Calculated properties

RaBa2Cl6 in #164
functional: r2SCAN+rVV10
calculated bandgap: 5.9 eV

KInP2S7 in C2
functional: HSE06
calculated bandgap: 3.2 eV

MgTeO4 in #14
functional: HSE06
calculated bandgap: 3.3 eV

YFeH3 in Cmcm
functional: PBEsol
calculated bandgap: 0.0 eV

BaV3S6Cl2 in #150
functional: HSE06
calculated bandgap: 0.7 eV

Li2MnVF6 in R3
functional: r2SCAN+U
calculated bandgap: 2.6 eV

CdPt(BO3)2 in #148, start: r²SCAN
functional: GW (G₀W₀@r2SCAN)
calculated bandgap: 4.5 eV

CdSeO4·H2O in #14
functional: an optimally tuned hybrid with spin-orbit coupling
calculated bandgap: 6.1 eV

SrPbBr4 in #141
functional: HSE06
calculated bandgap: 4.2 eV

Rb2LiAlF6 in #225, start: r²SCAN
functional: GW (G₀W₀@r2SCAN)
calculated bandgap: 12.6 eV

CuIrF6 in #2
functional: r²SCAN
calculated bandgap: 0.3 eV

tantalum diarsenide in #12
functional: HSE06
calculated bandgap: 0.0 eV

ordered In0.5Al0.5SiSe3 in #1
functional: HSE06
calculated bandgap: 3.1 eV

Sr2(HSO4)2(SO4) in #2
functional: DD-r2SCANH with spin-orbit coupling
calculated bandgap: 9.7 eV

NaCa2LaS4 in #65
functional: an optimally tuned hybrid with spin-orbit coupling
calculated bandgap: 4.0 eV

elpasolite Rb2NaYF6
functional: HSE06
calculated bandgap: 8.8 eV

ordered Ba0.5Sr0.5Zr0.5Ti0.5O3 in #216
functional: HSE06
calculated bandgap: 4.0 eV

ordered NI0.5Br0.5O3 in #1
functional: HSE06
calculated bandgap: 3.1 eV

TlCu3Se2 in C2/m
functional: r2SCAN+rVV10
calculated bandgap: 0.2 eV

Na8Sr3MgNi4F24 in #1
functional: r2SCAN+U
calculated bandgap: 4.8 eV

Rb2O in R-3m
functional: r2SCAN+rVV10
calculated bandgap: 1.3 eV

cesium titanium iodide in #225
functional: HSE06
calculated bandgap: 1.8 eV
experimental value: optical gap = 1.02 eV (powder, indirect optical onset)

Sr2FeCrO6 in I4mm
functional: r2SCAN+U
calculated bandgap: 0.3 eV

BaSiB2O6 in #14
functional: DD-r2SCANH with spin-orbit coupling
calculated bandgap: 9.1 eV

K2(ClO2)(ClO4) in #11
functional: HSE06
calculated bandgap: 5.0 eV

NaBaSb in #189
functional: HSE06
calculated bandgap: 1.3 eV

LuY3S4I4 in #35
functional: HSE06
calculated bandgap: 3.5 eV

YbIBr in #156
functional: HSE06
calculated bandgap: 3.2 eV

Bi4PtBr4 in C2/m
functional: HSE06
calculated bandgap: 0.0 eV

Cs2Pb2S3 in #8
functional: r²SCAN
calculated bandgap: 2.4 eV

Be2PtS3 in #115
functional: r²SCAN
calculated bandgap: 1.5 eV

Ac2ThGeSe3 in #9
functional: HSE06
calculated bandgap: 0.7 eV